Compound; Space group; Case; Method; Remark; Result; lab value
InGaAlBiSb2; P3m1; -; Meep, on r2SCAN; -; "extinction ratio of the wire-grid polariser at a wavelength of 365 nm 60.6 dB; WGP transmission T (λ = 365 nm) 58 %"; -
DyTaN2S; P3m1; -; an independent-particle absorption spectrum (r2SCAN, shifted to G0W0's gap); 4f levels left out; "calculated energy of the absorption threshold above the fundamental gap 0.78 eV; double refraction for 589 nm light 0.037; optical constant n at 589 nm 3.06"; -
LiMgAs; I-4m2; -; DFT (r2SCAN); -; calculated band gap 1.7 eV; -
DyNiSi; Pnma; -; DFT (r2SCAN); -; "phonon-limited resistivity at 300 K along the most conductive direction (r2SCAN) 31.86 μΩ-cm; resistivity anisotropy ρ_max/ρ_min (r2SCAN) 2.31; phonon-limited electrical resistivity at 77 K from the Ziman formula 8.06 μΩ-cm; temperature coefficient of the phonon-limited resistivity at 300 K in r2SCAN 0.363 % per K; r2SCAN Drude scattering time τ at 300 K 8.3 fs; plasma energy ħω_p (r2SCAN) 3.44 eV"; -
Fe4GeSi3; Im-3m; spin-orbit: if heavy; DFT (r2SCAN); -; "ρ_ph(300 K) along the best-conducting direction (r2SCAN, SOC-corrected where applicable) 7.30 μΩ-cm; resistivity along the most resistive direction divided by that along the least resistive (r²SCAN, any spin-orbit correction included) 1.00; r2SCAN Ziman electron-phonon resistivity at 77 K, SOC-corrected where applicable 1.12 μΩ-cm; phonon-limited TCR at 300 K (r2SCAN, including any SOC correction) 0.375 % per K; electron transport relaxation time τ_tr at 300 K (Drude model, r2SCAN, incl. any SOC correction) 75.9 fs; plasma frequency ω_p (r²SCAN, with any spin-orbit correction) 2.97 eV"; -
Tl2In4Ga4Te19; P-4; -; hybrid DFT (HSE06); -; calculated band gap 1.5 eV; -
DySb2AsSe6; P21/m; -; r2SCAN+rVV10; 4f levels left out; calculated lowest direct bandgap 0.49 eV; -
Sb12SiO20; I-4; -; hybrid DFT (HSE06); -; volume per atom 21 Å3/atom; -
Li3MgGeP3; Cm; bands: hse06, direction: fastest, kelvin: 300, field: 100, length: 50, deformation: 1.4; ensemble Monte Carlo (on r2SCAN's valleys corrected by HSE06, with an input set by hand); with an input chosen by hand, with couplings borrowed from higher states, still rising where the simulation ends; electron peak velocity v_peak 1.70 10⁷ cm/s; -
Mg3Al2B8O(0001) surface; R-3m; -; DFT (r2SCAN); -; surface energy σ 1.9 J/m^2; -
GaBO3; P21; -; DFT (r2SCAN); -; volume per atom 10 Å3/atom; GaBO3 (R-3c): volume = 8.53 Å³/atom (100 K, diffraction)
LiAl2VN4; Cmmm; -; DFT (r2SCAN); -; "ρ 4.15 g cm⁻³; cohesive energy per atom 5.20 eV per atom"; -
AgNbS2; R3m; carriers: both; HSE06 with spin-orbit coupling where it matters, averaged at 300 K, over all directions; -; direction-averaged hole mass from HSE06 0.63 mₑ; -
Mg2MnCu3Sb2As; Imm2; -; DFT (r2SCAN); -; calculated band gap 0.0 eV; -
ScNbO4; I41md; -; DFT (r2SCAN); -; bulk modulus K 203 GPa; -
HfSn2O4; P42/mbc; -; hybrid DFT (HSE06); -; calculated band gap 2.6 eV; -
MoRuGe; F-43m; -; DFT (r2SCAN); -; bulk modulus K 214 GPa; -
LiSc2O3; P-3m1; -; DFT (r2SCAN); -; "ρ 3.85 g cm⁻³; ΔE vs. competing phases 71 meV/atom; cohesive energy per atom 6.19 eV per atom; N(E_F) 0.21 per eV per atom"; -
TlMoF4; P21/c; temperature: 300; DFT (r2SCAN); without scattering by spins; "largest principal value of the r2SCAN BTE lattice thermal conductivity tensor at 300 K 0.52 W m-1 K-1; average lattice thermal conductivity κ_L at 300 K without isotope scattering (Boltzmann transport equation, r2SCAN) 0.46 W m-1 K-1; κ_L along a at 300 K (BTE, r2SCAN) 0.35 W m-1 K-1; r2SCAN lattice thermal conductivity κ_L in the b direction at 300 K from the phonon Boltzmann equation 0.51 W m-1 K-1; lattice contribution to the c-axis thermal conductivity at 300 K from Boltzmann transport theory at the r2SCAN level 0.52 W m-1 K-1"; -
Ir2Sn3(01-12) surface; P-3m1; -; DFT (r2SCAN); -; surface energy σ 0.7 J/m^2; -
LaInBiSb(001) surface; P21/m; -; r2SCAN+rVV10; -; surface energy σ 0.8 J/m^2; -
GaSiAs; P212121; -; r2SCANh; -; volume per atom 20 Å3/atom; -
SrPo3; I4/mmm; -; DFT (r2SCAN); -; volume per atom 40 Å3/atom; -
SrAl2Ge2As2(01-15) surface; R-3m; -; r2SCAN+rVV10; -; workfunction 3.7 eV; -
Ti5Sb3; P63/mcm; -; r2SCAN, from the Fermi surface; -; average unscreened plasma frequency 2.13 eV; -
FeRuP8; P-1; temperature: 300; Boltzmann equation in PET-MAD, on a structure that the potential relaxed and DFT didn't; -; "Tr(κ_L)/3 at 300 K (BTE, ML interatomic potential) 25.72 W m-1 K-1; κ_ph at 300 K along the most thermally conductive direction, from the BTE using a machine learning potential (MLP) 29.92 W m-1 K-1; min. principal κ_L (300 K, BTE, MLIP) 21.04 W m-1 K-1; ratio of largest to smallest principal lattice thermal conductivity at 300 K from the phonon Boltzmann equation with a machine-learnt potential 1.42; directionally averaged lattice thermal conductivity κ_L of the isotopically pure crystal at 300 K from the phonon BTE with an ML potential 26.64 W m-1 K-1; phonon ⟨Γ/ω⟩ at 300 K (MLIP, BTE) 0.46 %"; -
IrP2; P21/c; -; hybrid DFT (HSE06); -; net spin moment 0.0 μ_B/atom; -
Zr3AlC3; P63/mmc; -; DFT (r2SCAN); -; resistivity ρ at 300 K 28 μΩ-cm; -
RaO; P63/mmc; temperature: 300; Boltzmann equation in r2SCAN; -; "Tr(κ_L)/3 at 300 K from DFT (r2SCAN) and the Boltzmann transport equation 3.61 W m-1 K-1; lattice thermal conductivity along the least conductive direction at 300 K (BTE, r2SCAN) 3.39 W m-1 K-1; highest-to-lowest directional ratio of lattice thermal conductivity κ_l at 300 K obtained by solving the BTE with r2SCAN force constants 1.19; mean relative phonon linewidth at 300 K (r2SCAN) 5.4 %; fractional contribution of intermode tunnelling to κ_ph at T = 300 K from the phonon Boltzmann equation in r2SCAN 5.10 %"; -
InS9; P-3; -; time-dependent r2SCAN; -; main peak position of the TDDFT energy-loss function 18.8 eV; -
Be3SeS2; Imm2; -; hybrid DFT (HSE06); -; calculated band gap 3.6 eV; -
GeO2; Pbca; -; HSEsol; -; calculated band gap 4.4 eV; GeO2 (amorphous): optical gap = 5.63 eV